Calculated properties

Ga4SnO8 [C2/m, No. 12]
functional: DFT-r2SCAN
calculated band-gap energy: 2.91 eV

MgNb2O4 [Pnnm]
functional: evGW0
calculated band-gap energy: 2.33 eV

BaCuScS3 [Cmcm]
functional: DFT-HSE06
calculated band-gap energy: 1.76 eV
measured: band gap = 2.06 eV (powder, diffuse reflection spectroscopy)

LiCuMn5Te8 [P-42m, No. 111]
functional: DFT-r2SCAN
calculated band-gap energy: 0.00 eV

rhombohedral BaTiO3 [R3m]
functional: DFT-r2SCAN
calculated band-gap energy: 2.88 eV
measured: BaTiO3 (P4mm): band gap = 3.05 eV (ceramic, 298 K)

AlAsO4 [I41md]
functional: DD-r2SCANH with spin-orbit coupling
calculated band-gap energy: 4.11 eV

Cd4In6Sb12Te [I-43m, No. 217]
functional: DFT-HSE06
calculated band-gap energy: 1.44 eV

Cs5As6I [P-6m2, No. 187]
functional: r2SCAN+rVV10
calculated band-gap energy: 0.00 eV

La4In2O9 [P21/c]
functional: DFT-HSE06
calculated band-gap energy: 4.04 eV

NdNOF4 [P21/m]
functional: r2SCANh
remark: 4f levels left out
calculated band-gap energy: 4.35 eV

CuAs2 [Pca2_1, No. 29]
functional: DFT-HSE06
calculated band-gap energy: 1.03 eV

ordered Hf0.5Zr0.5Cl4 [I-4m2, No. 119]
functional: DFT-HSE06
calculated band-gap energy: 3.94 eV

CuVMoO6 [C2]
functional: DFT-HSE06
calculated band-gap energy: 0.42 eV

ordered RbNaSnSbBr0.5Cl0.5 [P-3m1, No. 164]
functional: HSE06+D3
calculated band-gap energy: 1.68 eV

Tl2GaTi(AsO4)3 [P2_13, No. 198]
functional: DFT-HSE06
calculated band-gap energy: 4.25 eV

Ba7PbBe4Ti7O26 [Cm, No. 8]
functional: DFT-HSE06
calculated band-gap energy: 3.50 eV

CuMgHg2GaTe5 [C222_1, No. 20]
functional: DFT-HSE06
calculated band-gap energy: 0.94 eV

FeZrTe [F-43m, No. 216]
functional: DD-r2SCANH with spin-orbit coupling
calculated band-gap energy: 1.63 eV

Li3Ba2NbN4 [Cc]
functional: DFT-HSE06
calculated band-gap energy: 3.28 eV

rock-salt AgCl [Fm-3m]
functional: DFT-r2SCAN
calculated band-gap energy: 1.48 eV
measured: band gap = 3.0 eV

Hg2PoS [I-42d, No. 122]
functional: r2SCAN+rVV10
remark: without spin-orbit coupling
calculated band-gap energy: 0.00 eV

Cd2SeS [R3m]
functional: DFT-HSE06
calculated band-gap energy: 1.62 eV

NaSnSb [P6_3mc, No. 186]
functional: DFT-HSE06
calculated band-gap energy: 0.32 eV

BeSiS3 [C222, No. 21]
functional: DFT-HSE06
calculated band-gap energy: 3.25 eV

4H-SiC
functional: DFT-HSE06
calculated band-gap energy: 3.14 eV
measured: band gap = 3.26 eV (4H, 300 K)

Ga3Al6Sb5As4 [Imm2]
functional: DFT-HSE06
calculated band-gap energy: 0.94 eV

Li2CoMnV2(BO3)4 [P2]
functional: DFT-HSE06
calculated band-gap energy: 3.08 eV

Ti2Nb2V3Zn5 [P-6m2]
functional: DFT-r2SCAN
calculated band-gap energy: 0.00 eV

YZnPO [P4/nmm, No. 129]
functional: DFT-HSE06
calculated band-gap energy: 2.04 eV

HoGeF7 [P2_1/c, No. 14]
functional: r2SCAN0
remark: 4f levels left out
calculated band-gap energy: 10.31 eV

BaLa2ZnO5 [I4/mcm, No. 140]
functional: DD-RSH-CAM with spin-orbit coupling
calculated band-gap energy: 5.72 eV
measured: optical gap = 4.7 eV (roughly, from a Tauc plot for an indirect gap, at an unstated temperature, by diffuse reflectance, on a powder)

CdIn2SiTe4 [I-42m, No. 121]
functional: HSE06 with spin-orbit coupling
calculated band-gap energy: 0.38 eV